Simulation summary

crystal & symmetry & method & bulk modulus by the RPA [GPa] & measured \\
\hline
Os₅Re₄B & #164 & the RPA on the bulk modulus (on r2SCAN's orbitals) & 435 & - \\
HfW4C5 & P63/mmc & the RPA on the bulk modulus (on r2SCAN's orbitals) & 366 & - \\
OsRe₄C & #187 & the RPA on the bulk modulus (on r2SCAN's orbitals) & 388 & - \\
BiSc₂S & #166 & the RPA on the bulk modulus (on r2SCAN's orbitals) & 80 & - \\
InZnAg₂ & #63 & the RPA on the bulk modulus (on r2SCAN's orbitals) & 87 & - \\
Pt₄Zr₃Th & #8 & the RPA on the bulk modulus (on r2SCAN's orbitals) & 174 & - \\
SnAg₂Te₃ & #71 & the RPA on the bulk modulus (on r2SCAN's orbitals) & 62 & - \\
MoRe4C3 & P-6m2 & the RPA on the bulk modulus (on r2SCAN's orbitals) & 394 & - \\
YBa₅O₆ & #12 & the RPA on the bulk modulus (on r2SCAN's orbitals) & 84 & - \\
Zn₂PtSc & #59 & the RPA on the bulk modulus (on r2SCAN's orbitals) & 120 & - \\
VRhO₄ & #78 & the RPA on the bulk modulus (on r2SCAN's orbitals) & 165 & - \\
half-Heusler IrZrSb & - & the RPA on the bulk modulus (on r2SCAN's orbitals) & 164 & - \\
Th5Pt4Cd & P4/m & the RPA on the bulk modulus (on r2SCAN's orbitals) & 131 & - \\
WZrN₂ & #62 & the RPA on the bulk modulus (on r2SCAN's orbitals) & 317 & - \\
zircon-type ScVO4 & I41/amd & the RPA on the bulk modulus (on r2SCAN's orbitals) & 167 & bulk modulus 178 GPa (zircon, 300 K, high-pressure powder XRD) \\
rock-salt ZrN & #225 & the RPA on the bulk modulus (on r2SCAN's orbitals) & 264 & bulk modulus 249 GPa (cubic rocksalt) \\
TaLaBa₂O₆ & #225 & the RPA on the bulk modulus (on r2SCAN's orbitals) & 140 & - \\
OsTh₂Te & #166 & the RPA on the bulk modulus (on r2SCAN's orbitals) & 91 & - \\
IrOs₈Mo & #38 & the RPA on the bulk modulus (on r2SCAN's orbitals) & 406 & - \\
TaV4N5 & P-6m2 & the RPA on the bulk modulus (on r2SCAN's orbitals) & 326 & - \\
ReWC₂ & #166 & the RPA on the bulk modulus (on r2SCAN's orbitals) & 318 & - \\
Rh2Pd2CdZn3 & P4/mmm & the RPA on the bulk modulus (on r2SCAN's orbitals) & 166 & - \\
CoScB₄ & #55 & the RPA on the bulk modulus (on r2SCAN's orbitals) & 222 & - \\
ZnIrRh₂MgY & #36 & the RPA on the bulk modulus (on r2SCAN's orbitals) & 146 & - \\
AuY₄Te₃ & #65 & the RPA on the bulk modulus (on r2SCAN's orbitals) & 57 & - \\
Os₈ZrB & #162 & the RPA on the bulk modulus (on r2SCAN's orbitals) & 343 & - \\
Y2Rh3AuHg2 & Pmmm & the RPA on the bulk modulus (on r2SCAN's orbitals) & 142 & - \\
Os₃Ce₄ & #12 & the RPA on the bulk modulus (on r2SCAN's orbitals) & 115 & - \\
PtN2 & Pa-3 & the RPA on the bulk modulus (on r2SCAN's orbitals) & 327 & bulk modulus 372 GPa (X-ray equation of state) \\
BaLiB₈ & #99 & the RPA on the bulk modulus (on r2SCAN's orbitals) & 146 & - \\
KSrGeNbO₆ & #216 & the RPA on the bulk modulus (on r2SCAN's orbitals) & 196 & - \\
Ni₅SiB₂ & #140 & the RPA on the bulk modulus (on r2SCAN's orbitals) & 207 & - \\